Simulation summary

formula & space group & system & experimental value & method & remark & result \\
\hline
half-Heusler MgAgSb & - & Ge_Sb, 1/8 substitution & - & r2SCAN meta-GGA & - & N(E) within ~0.4 eV of EF 0.133 states/eV per atom \\
Si3H & - & v_H^{0} in a sheet, 32-atom cell, H-rich growth conditions & - & SevenNet-0 (machine-learned potential) & - & E_f 0.62 eV \\
ThGeO4 & I41/a & (001) surface, 8.6 Å film & - & HSE06 hybrid DFT & - & theoretical minimum direct band gap 5.559 eV \\
GeSiN2O (001) & P21, monoclinic & slab thickness = 14.4 Å & - & DFT-LDA & doubtful: it includes the strain energy of another functional's geometry & surface energy σ 1.71 J/m^2 \\
LiCl & P63mc & - & LiCl (NaCl structure, Fm-3m): density = 2.074 g/cm³; LiCl (P63mc): a = 3.852, c = 6.118 Å (film, 223 K, powder X-ray diffraction) & DFT (PBE) & - & cell length a 3.933 Å; c-axis length 6.285 Å; calculated density 1.672 g cm⁻³; mean distance to the closest neighbouring atom 2.390 Å; min. internuclear distance 2.390 Å \\
Al5PAs3Sb & Imm2 & (010) surface, 8.2 Å film & - & DFT (PBE) & - & surface energy σ 0.66 J/m^2 \\
cuprite-type Ag2O (111) & - & slab thickness = 10.9 Å & - & r2SCAN meta-GGA & - & EA 4.52 eV \\
Si3As4 & P-43m, cubic & - & - & DFT (PBE) & - & bulk elastic modulus 58 GPa \\